[LDA] SrPbTi2S6 (P4/mmm): density of states within about 0.2 eV of the Fermi energy = 0.303 states/eV per atom
[PET-OMat-S+D3(BJ) (machine-learned potential)] CaCdBr4 (P2/m): formation energy from the elements = -1.72 eV per atom
[PBE] rhombohedral Al4C3 (R-3m), (0001)-plane biaxial strain: -1.6%: perpendicular strain ε_⊥ along the (0001) normal = 0.482 %
[rev-vdW-DF2] H2CoO2 (P-3m1), (0001)-plane biaxial strain: -1.6% (remark: doubtful: the average over energy may be far from the value at the Fermi level itself, and can even change the other way): density of states within about 0.2 eV of the Fermi energy = 0.833 states/eV per atom
[PET-OMat-S (machine-learned potential)] InGa2Sb3 (P63mc): bulk modulus = 40 GPa
[PBE] SnGeBi4S8, 2D sheet (remark: doubtful): vacuum work function = 6.07 eV
[HSE06@PBE] Sn3GeO8 (Pmmm): calculated E_gap = 2.61 eV
[PBE0@PBE] YInGa4Al2N8 (Pm): calculated direct band gap = 3.301 eV
[PBE] LuCuSSe (I41md): CBM effective mass = 0.20 m_e
[PBE] HfZrN2 (P4/mmm): density of states within about 0.2 eV of the Fermi energy = 0.321 states/eV per atom, Fermi-surface average of v_F = 9.787 10⁵ m/s, VRH shear modulus G = 153.8 GPa, Hill-averaged Young's modulus = 386.0 GPa, c11 = 460.5 GPa, c12 = 208.8 GPa
[MACE-MPA-0 (machine-learned potential)] BaSr2Zr3O9 (P-3m1): formation energy from the elements = -3.36 eV per atom
[PBE] MgMnTe2 (P-4m2), uniaxial [001] strain of +1.2%: volume per atom = 32.7 Å^3/atom
[LDA] alpha-CaF2, +1% biaxial strain parallel to (111), zero out-of-plane strain: static ε_r = 7.7; vs experiment: CaF2 (Fm-3m): static permittivity 6.8 (at 300 K, by the method of substitution, on single crystals)
[PBEsol] In4O4SSe (Pmmm): lattice constant a = 3.603 Å, unit cell dimension b = 4.100 Å, cell length c = 11.76 Å, ρ_calc = 6.064 g/cm3, mean nearest-neighbour (NN) spacing = 2.257 Å, shortest In–neighbor distance in the first coordination shell = 2.159 Å
[PET-OMat-S (machine-learned potential)] FeCoPtNi (Pmmm) (remark: without LO-TO splitting): highest optical phonon frequency at Γ = 240 cm⁻¹
[PBEsol] Ge3Hf3N8 (P-6): formation energy from the elements = -0.81 eV per atom
[r2SCAN] wurtzite InSb, (0001)-plane biaxial strain: +2%: calculated E_gap = 0.00 eV; vs experiment: unstrained InSb (sphalerite, F-43m): band gap 0.18 eV (at Γ)
[r2SCAN] Cu3Bi3Sn2 (P4mm), cell parameters taken from Cu3In3Sn2 (remark: doubtful): density of states within about 0.2 eV of the Fermi energy = 0.447 states/eV per atom
[PBEsol] MoReS4, 2D sheet, uniaxially strained by +0.5% along a shortest lattice vector: lowest zone-center optical phonon frequency (negative if imaginary) = 110.9 cm⁻¹
[PBEsol] TaW2Mo (P2/m), uniaxial [010] strain of +2%: longest Mo–X distance (X = first-shell neighbor) = 2.773 Å, average transverse strain = -0.588 %
[PBE0] Li6PBi (P-6m2), (0001)-plane biaxial strain: -1.5%: calculated E_gap = 1.21 eV
[PBEsol] NiAs-type AlP: density of states within about 0.2 eV of the Fermi energy = 0.168 states/eV per atom, Fermi-surface average of v_F = 5.828 10⁵ m/s
[PBE] GeSiO4 (C2): shortest O–neighbor distance in the first coordination shell = 1.622 Å, longest O–X distance (X = first-shell neighbor) = 1.769 Å
[MACE-MPA-0 (machine-learned potential)] VMnB4 (Pmmm), -1.2% biaxial strain in the (100) plane: E_strain = 3.763 meV per atom, average in-plane stress (tensile positive) = -6.804 GPa
[MACE-MPA-0 (machine-learned potential)] SnHfO4 (Cmmm): VRH shear modulus G = 92.77 GPa, Hill-averaged Young's modulus = 238.8 GPa, ν_H = 0.287, speed of sound (longitudinal, polycrystalline) = 6.279 km/s, polycrystalline shear wave velocity = 3.432 km/s, Debye temperature Θ_D from the average sound velocity = 488.5 K
[PET-MAD-S 1.6 (machine-learned potential)] K2BiCPO7 (P21/m), uniaxial [100] strain of +4.5%: volume per atom = 17.5 Å^3/atom
[PBE] MgZnSn2O6 (R3), +1.5% biaxial strain parallel to (0001), zero out-of-plane strain: calculated direct band gap = 1.991 eV
[PBE] TaNbP4 (Cm), uniaxial [100] strain of +1.5%: calculated E_gap = 0.00 eV
[r2SCAN] HfTiN (Pmn21): density of states within about 0.2 eV of the Fermi energy = 0.428 states/eV per atom
[r2SCAN] hexagonal ReB2 (P63/mmc), at p = 2 GPa: density of states within about 0.2 eV of the Fermi energy = 0.196 states/eV per atom, melting point = 2621 K; vs experiment: ReB2 (P63/mmc) at ambient pressure: melting point 2400 °C, or 2673 K
[PBE+D3(BJ)] HgZnAsI (P3m1): ρ_calc = 6.633 g/cm3, mean nearest-neighbour (NN) spacing = 2.612 Å, lattice constant a = 4.228 Å, cell length c = 7.564 Å, avg. 1NN shell distance (Hg site) = 2.529 Å
[PBE+U] RbKFeO2 (P212121): formation energy from the elements = -1.47 eV per atom